Calculated properties

Compound & Space group & Case & Theory & Calculated band gap [eV] & experiment \\
\hline
Sb1 Sc1 Se1 Te2 & - & free-standing 2D crystal, -0.5% uniaxial strain along the shortest lattice vector & HSE06 & 1.29 & - \\
S1 Se1 Sn2 Te2 & P3m1, #156 & - & HSEsol & 0.00 & - \\
Si4 Ti3 Zr1 & Pm, #6 & (100) biaxial strain, ε$_∥$ = +3%, ε$_⊥$ = 0 & PBEsol & 0.00 & - \\
Be2 Mg1 N2 & P$\bar{3}$m1, #164 & - & WC & 4.04 & - \\
Ca1 S1 & Fm$\bar{3}$m, #225 & at the lattice parameters of CaSe & r²SCANh+D4+SOC & 3.67 & unstrained Ca1 S1 (NaCl structure, Fm-3m): band gap 4.43 eV (2 K, indirect, X-Gamma) \\
Cd1 Mg2 O6 Zn3 & Cm, #8 & +3% axial strain along [010] at fixed cross-section & PBEsol & 1.14 & - \\
Hf1 La1 N1 O2 & Pmma, #51 & at the lattice parameters of LaTiNO$_2$ & PBEsol & 1.15 & unstrained Hf1 La1 N1 O2 (Pnma): band gap 3.35 eV \\
AlB7N8 & Cm & at 4 GPa & vdW-DF-C09 & 1.46 & - \\
Nb1 O8 Sc2 Ta1 & P1, #1 & - & HSE06 & 4.55 & - \\
Pb1 Se3 Sn1 & - & free-standing 2D crystal, +1.2% in-plane uniaxial strain perpendicular to the shortest lattice vector & PBE & 0.00 & - \\
O2 Sn1 & P3$_2$21, #154 & - & r2SCAN & 2.37 & O2 Sn1 (P42/mnm): band gap 3.6 eV (300 K, optical) \\
wurtzite SiGe & P63mc & - & HSE06@PBE & 0.97 & Si0.5Ge0.5 (alloy, amorphous): optical gap 1.45 eV (film, hydrogenated a-Si,Ge:H, about 50 at.% Ge, glow discharge, Tauc plot) \\
O2 Pb1 S1 Ti1 & P4mm, #99 & at 20 GPa & HSE06 & 0.55 & - \\
Hg1 Te1 & F$\bar{4}$3m, #216 & uniaxially strained by +0.8% along [001] & PW91 & 0.00 & unstrained Hg1 Te1 (F-43m): band gap 0.0 eV (300 K) \\
AuCuSn8 & C222 & +1.5% shear strain between [100] and [001] & r2SCAN & 0.00 & - \\
CdHgSTe & P2 & - & HSE06@PBE & 0.86 & - \\
Ru5Co3Al8 & Pmmm & - & SCAN & 0.00 & - \\
RuAsSb & Pmn21 & - & PBE0 & 1.30 & - \\
Be3ZnO3S & Pm & - & AM05 & 1.74 & - \\
Cd3 O10 Se3 & P2$_1$, #4 & -1.5% isotropic strain within the (010) plane & PBE0@PBE & 5.70 & unstrained Cd3 O10 Se3 (P21): band gap 4.39 eV (298 K, UV-vis diffuse reflectance) \\
Ga2AsSb & Pmm2 & - & PBEsol & 0.00 & GaAs0.5Sb0.5 (alloy, F-43m): band gap 0.81 eV \\
Ca2 Hf1 O6 Sn1 & P4/mmm, #123 & at the lattice parameters of Sr$_2$HfSnO$_6$ & HSE06@PBE & 4.27 & - \\
Bi1 Cl1 Se1 & Pnma, #62 & at the lattice parameters of BiSCl & HSE06@PBE & 1.77 & - \\
O2 Zr1 & P4$_2$/nmc, #137 & - & GW (G0W0 from PBE) & 5.54 & band gap 5.8 eV (tetragonal) \\